Simulation summary

We ran PET-OMat-S (machine-learned potential) on ZrNi2Ge3 (space group I4/mmm) and found that its modulus of rigidity (Hill average) is 60.13 GPa, its Hill-averaged Young's modulus is 156.2 GPa, its c11 is 204.4 GPa, its c12 is 67.93 GPa, its c13 is 99.42 GPa and its c33 is 235.0 GPa. When orthorhombic Li₃NbO₄ (space group Pmn2₁, orthorhombic) is calculated with DFT-PBEsol, the modulus of rigidity (Hill average) is 26.35 GPa, the Hill-averaged Young's modulus is 68.63 GPa, the Poisson's ratio (Voigt–Reuss–Hill average) is 0.302, the longitudinal sound speed in the polycrystalline material is 5.295 km s⁻¹ and the polycrystalline transverse sound velocity is 2.818 km s⁻¹. When MnPt4Zn3 (space group Pmmm) is calculated with PET-OMat-S (machine-learned potential), the modulus of rigidity (Hill average) is 63.38 GPa, the Hill-averaged Young's modulus is 169.0 GPa, the highest Γ-point phonon frequency of the simulation cell is 213.5 cm⁻¹, the Poisson's ratio (Voigt–Reuss–Hill average) is 0.334, the longitudinal sound speed in the polycrystalline material is 4.177 km s⁻¹ and the polycrystalline transverse sound velocity is 2.088 km s⁻¹. We ran MACE-MPA-0 (machine-learned potential) on AuRhGeSeS3 (space group C2/m) and found that its modulus of rigidity (Hill average) is 30.00 GPa, its Hill-averaged Young's modulus is 80.50 GPa, its highest Γ-point phonon frequency of the simulation cell is 349.1 cm⁻¹, its mixing energy relative to AuRhGeS₄ and AuRhGeSe₄ in the Imma structure is 1.716 meV atom⁻¹, its Poisson's ratio (Voigt–Reuss–Hill average) is 0.342 and its longitudinal sound speed in the polycrystalline material is 4.371 km s⁻¹. Experiment gives SiO2 (P3121) a shear modulus of 44.3 GPa (295 K, Voigt-Reuss-Hill average of measured elastic constants). Experiment gives SiO2 (amorphous) a Poisson's ratio of 0.17 (glass), a longitudinal speed of sound of 6.02 km/s (290 K) and a transverse speed of sound of 3.76 km/s. Experiment gives SiO2 (amorphous, fused quartz) a Young's modulus of 73 GPa. Experiment gives SiO2 (quartz, P3121) a Debye temperature of 570 K (298 K, from elastic constants, from room-temperature elastic constants). When monoclinic SiO₂ (space group C2/m, monoclinic) is calculated with DFT-PBEsol, the modulus of rigidity (Hill average) is 147.5 GPa, the Hill-averaged Young's modulus is 366.8 GPa, the Poisson's ratio (Voigt–Reuss–Hill average) is 0.243, the longitudinal sound speed in the polycrystalline material is 10.43 km s⁻¹, the polycrystalline transverse sound velocity is 6.076 km s⁻¹ and the ΘD (elastic) is 990.2 K. When monoclinic Al₅As₃Sb₂ (space group Cm, monoclinic) is calculated with DFT-PBEsol, the modulus of rigidity (Hill average) is 34.27 GPa, the Hill-averaged Young's modulus is 87.17 GPa, the Poisson's ratio (Voigt–Reuss–Hill average) is 0.272, the empirically estimated Vickers hardness is 5.175 GPa and the longitudinal sound speed in the polycrystalline material is 5.257 km s⁻¹. When hexagonal RhPdAs (space group P6̄2m, hexagonal) is calculated with MACE-MPA-0 (machine-learned potential), the modulus of rigidity (Hill average) is 40.75 GPa, the Hill-averaged Young's modulus is 113.9 GPa, the c11 is 246.0 GPa, the c12 is 177.2 GPa, the c13 is 157.1 GPa and the c33 is 208.2 GPa. When Mg3PdAu (space group Cmcm) is calculated with PET-OMat-S (machine-learned potential), the modulus of rigidity (Hill average) is 27.75 GPa, the Hill-averaged Young's modulus is 73.24 GPa, the Poisson's ratio (Voigt–Reuss–Hill average) is 0.320, the longitudinal sound speed in the polycrystalline material is 3.872 km s⁻¹, the polycrystalline transverse sound velocity is 1.993 km s⁻¹ and the ΘD (elastic) is 254.1 K. When orthorhombic FeCo₆Ni₂ (space group Immm, orthorhombic) is calculated with EAM (force field), the modulus of rigidity (Hill average) is 61.91 GPa, the Hill-averaged Young's modulus is 165.7 GPa, the Poisson's ratio (Voigt–Reuss–Hill average) is 0.338, the longitudinal sound speed in the polycrystalline material is 5.386 km s⁻¹, the polycrystalline transverse sound velocity is 2.662 km s⁻¹ and the ΘD (elastic) is 398.5 K. When monoclinic La₂YIn₃Se₆ (space group C2/m, monoclinic) is calculated with PET-OMAD-S (machine-learned potential), the modulus of rigidity (Hill average) is 15.37 GPa, the Hill-averaged Young's modulus is 41.00 GPa, the highest Γ-point phonon frequency of the simulation cell is 162.5 cm⁻¹, the mixing energy relative to YInSe₂ and LaInSe₂ in the R3̄m structure is 3.197 meV atom⁻¹, the Poisson's ratio (Voigt–Reuss–Hill average) is 0.333 and the longitudinal sound speed in the polycrystalline material is 3.305 km s⁻¹. When tetragonal CaMnFeSi₂ (space group I4̄m2, tetragonal) is calculated with HSEsol (remark: doubtful), the modulus of rigidity (Hill average) is 50.81 GPa, the Hill-averaged Young's modulus is 125.0 GPa, the c11 is 138.6 GPa, the c12 is 37.49 GPa, the c13 is 45.64 GPa and the c33 is 165.7 GPa. We ran DFT-PBEsol on tetragonal RbNa₂SbO₄ (space group I4̄2m, tetragonal) and found that its modulus of rigidity (Hill average) is 18.60 GPa, its Hill-averaged Young's modulus is 48.08 GPa, its c11 is 88.42 GPa, its c12 is 27.50 GPa and its c13 is 26.55 GPa. When FeTaNbS6 (space group P1) is calculated with r2SCAN+D3(BJ), the modulus of rigidity (Hill average) is 29.30 GPa, the Hill-averaged Young's modulus is 74.07 GPa, the mixing energy relative to FeTa₂S₆ and FeNb₂S₆ in the Cm structure is -0.304 meV atom⁻¹ and the Poisson's ratio (Voigt–Reuss–Hill average) is 0.264. We ran PET-OMat-S (machine-learned potential) on orthorhombic Zr₃Ni₄Ge₂Si₂ (space group Immm, orthorhombic) and found that its modulus of rigidity (Hill average) is 91.08 GPa, its Hill-averaged Young's modulus is 228.3 GPa, its Poisson's ratio (Voigt–Reuss–Hill average) is 0.253, its longitudinal sound speed in the polycrystalline material is 6.161 km s⁻¹, its polycrystalline transverse sound velocity is 3.541 km s⁻¹ and its ΘD (elastic) is 477.4 K. When trigonal PtSbSe (space group P3m1, trigonal) is calculated with PET-OMat-S (machine-learned potential), the modulus of rigidity (Hill average) is 17.70 GPa, the Hill-averaged Young's modulus is 49.14 GPa, the c11 is 102.7 GPa, the c12 is 65.22 GPa, the c13 is 54.62 GPa and the c33 is 105.3 GPa. We ran MACE-MPA-0 (machine-learned potential) on orthorhombic MgHg₂Hf₃Ti₃Ag₃ (space group Cmm2, orthorhombic) and found that its modulus of rigidity (Hill average) is 35.14 GPa, its Hill-averaged Young's modulus is 92.53 GPa, its highest Γ-point phonon frequency of the simulation cell is 221.3 cm⁻¹, its mixing energy relative to MgHfTiAg and HgHfTiAg in the P4mm structure is -25.12 meV atom⁻¹, its Poisson's ratio (Voigt–Reuss–Hill average) is 0.317 and its longitudinal sound speed in the polycrystalline material is 3.602 km s⁻¹. When monoclinic YLuSb₂O₈ (space group C2, monoclinic) is calculated with SevenNet-0 (machine-learned potential), the modulus of rigidity (Hill average) is 72.99 GPa, the Hill-averaged Young's modulus is 187.4 GPa, the highest Γ-point phonon frequency of the simulation cell is 700.7 cm⁻¹, the Poisson's ratio (Voigt–Reuss–Hill average) is 0.284, the longitudinal sound speed in the polycrystalline material is 5.872 km s⁻¹ and the polycrystalline transverse sound velocity is 3.227 km s⁻¹. We ran DFT-PBEsol on wolframite-type MgMoO₄ and found that its modulus of rigidity (Hill average) is 42.79 GPa, its Hill-averaged Young's modulus is 116.5 GPa and its Poisson's ratio (Voigt–Reuss–Hill average) is 0.361. We ran SevenNet-l3i5 (machine-learned potential) on monoclinic Li₄Zn₂SiGeS₈ (space group C2, monoclinic) and found that its modulus of rigidity (Hill average) is 19.37 GPa, its Hill-averaged Young's modulus is 50.36 GPa, its highest Γ-point phonon frequency of the simulation cell is 485.2 cm⁻¹, its mixing energy relative to Li₂ZnSiS₄ and Li₂ZnGeS₄ in the I4̄ structure is 0.630 meV atom⁻¹, its Poisson's ratio (Voigt–Reuss–Hill average) is 0.300 and its longitudinal sound speed in the polycrystalline material is 5.052 km s⁻¹. When orthorhombic CdHgSSe (space group Pmn2₁, orthorhombic) is calculated with DFT-PBEsol, the modulus of rigidity (Hill average) is 15.10 GPa, the Hill-averaged Young's modulus is 41.51 GPa, the Poisson's ratio (Voigt–Reuss–Hill average) is 0.375, the longitudinal sound speed in the polycrystalline material is 3.381 km s⁻¹, the polycrystalline transverse sound velocity is 1.513 km s⁻¹ and the ΘD (elastic) is 170.1 K. When monoclinic Cu₂HgSiTeS₃ (space group Cm, monoclinic) is calculated with PET-OMAD-S (machine-learned potential), the modulus of rigidity (Hill average) is 25.36 GPa, the Hill-averaged Young's modulus is 67.75 GPa, the highest Γ-point phonon frequency of the simulation cell is 478.9 cm⁻¹, the mixing energy relative to Cu₂HgSiTe₄ and Cu₂HgSiS₄ in the I4̄2m structure is 25.27 meV atom⁻¹, the Poisson's ratio (Voigt–Reuss–Hill average) is 0.336 and the longitudinal sound speed in the polycrystalline material is 4.198 km s⁻¹. We ran PET-MAD-S 1.6 (machine-learned potential) on tetragonal Nb₃Al₂ (space group P4/mbm, tetragonal) and found that its modulus of rigidity (Hill average) is 91.97 GPa, its Hill-averaged Young's modulus is 228.0 GPa, its c11 is 250.5 GPa, its c12 is 90.06 GPa, its c13 is 104.0 GPa and its c33 is 217.7 GPa. Experimentally, GeSe2 (amorphous) has a shear modulus of 10 GPa and a Young's modulus of 27.5 GPa. We ran MACE-MPA-0 (machine-learned potential) on orthorhombic GeSe₂ (space group Fdd2, orthorhombic) and found that its modulus of rigidity (Hill average) is 11.13 GPa, its Hill-averaged Young's modulus is 27.73 GPa, its c11 is 32.94 GPa, its c12 is 2.70 GPa, its c13 is 16.21 GPa and its c33 is 31.77 GPa. When tetragonal Co₃Pt₂Al (space group P4/mmm, tetragonal) is calculated with EAM (force field), the modulus of rigidity (Hill average) is 57.70 GPa, the Hill-averaged Young's modulus is 155.5 GPa, the c11 is 262.2 GPa, the c12 is 103.5 GPa, the c13 is 147.3 GPa and the c33 is 207.6 GPa. We ran PET-MAD-S 1.6 (machine-learned potential) on Ga4AlIn3As6Sb2 (space group Cm) and found that its modulus of rigidity (Hill average) is 31.12 GPa, its Hill-averaged Young's modulus is 78.79 GPa, its highest Γ-point phonon frequency of the simulation cell is 324.1 cm⁻¹, its mixing energy relative to Ga₂Al₂As₃Sb and Ga₂In₂As₃Sb in the Cmm2 structure is 6.142 meV atom⁻¹, its Poisson's ratio (Voigt–Reuss–Hill average) is 0.266 and its empirically estimated Vickers hardness is 4.700 GPa. We ran PET-MAD-S 1.6 (machine-learned potential) on triclinic In₆Ga₂PNAs₆ (space group P1, triclinic) and found that its modulus of rigidity (Hill average) is 31.46 GPa, its Hill-averaged Young's modulus is 81.05 GPa, its highest Γ-point phonon frequency of the simulation cell is 466.8 cm⁻¹, its mixing energy relative to In₃GaNAs₃ and In₃GaPAs₃ in the Cm structure is 6.593 meV atom⁻¹, its Poisson's ratio (Voigt–Reuss–Hill average) is 0.288 and its empirically estimated Vickers hardness is 4.751 GPa. We ran MACE-MPA-0 (machine-learned potential) on hexagonal TaRuCo (space group P6₃/mmc, hexagonal) and found that its modulus of rigidity (Hill average) is 123.1 GPa, its Hill-averaged Young's modulus is 324.6 GPa, its c11 is 488.1 GPa, its c12 is 248.9 GPa, its c13 is 191.0 GPa and its c33 is 460.1 GPa. When monoclinic K₄ThO₄ (space group C2/m, monoclinic) is calculated with DFT-PBEsol, the modulus of rigidity (Hill average) is 17.16 GPa, the Hill-averaged Young's modulus is 43.47 GPa, the Poisson's ratio (Voigt–Reuss–Hill average) is 0.266, the longitudinal sound speed in the polycrystalline material is 3.648 km s⁻¹ and the polycrystalline transverse sound velocity is 2.059 km s⁻¹. When orthorhombic Nb₅V₃Pd (space group Imm2, orthorhombic) is calculated with MACE-MPA-0 (machine-learned potential), the modulus of rigidity (Hill average) is 42.86 GPa, the Hill-averaged Young's modulus is 119.0 GPa, the highest Γ-point phonon frequency of the simulation cell is 212.9 cm⁻¹, the mixing energy relative to Nb₈Pd and V₈Pd in the I4/mmm structure is 19.81 meV atom⁻¹, the Poisson's ratio (Voigt–Reuss–Hill average) is 0.388 and the longitudinal sound speed in the polycrystalline material is 5.349 km s⁻¹. We ran DFT-PBEsol on KMnCl3 (space group P4/mbm) (remark: not the ground state) and found that its modulus of rigidity (Hill average) is 16.70 GPa, its Hill-averaged Young's modulus is 43.48 GPa, its c11 is 51.70 GPa, its c12 is 23.53 GPa, its c13 is 28.88 GPa and its c33 is 67.34 GPa. When Ti2TaMo2 (space group R-3m) is calculated with EAM (force field), the modulus of rigidity (Hill average) is 70.86 GPa, the Hill-averaged Young's modulus is 186.0 GPa, the c11 is 276.4 GPa, the c12 is 121.5 GPa, the c13 is 98.28 GPa and the c33 is 300.5 GPa. When M'-LuTaO₄ is calculated with MACE-MPA-0+D3(BJ) (machine-learned potential), the modulus of rigidity (Hill average) is 61.56 GPa, the Hill-averaged Young's modulus is 159.1 GPa, the Poisson's ratio (Voigt–Reuss–Hill average) is 0.292, the longitudinal sound speed in the polycrystalline material is 4.609 km s⁻¹, the polycrystalline transverse sound velocity is 2.499 km s⁻¹ and the ΘD (elastic) is 364.8 K.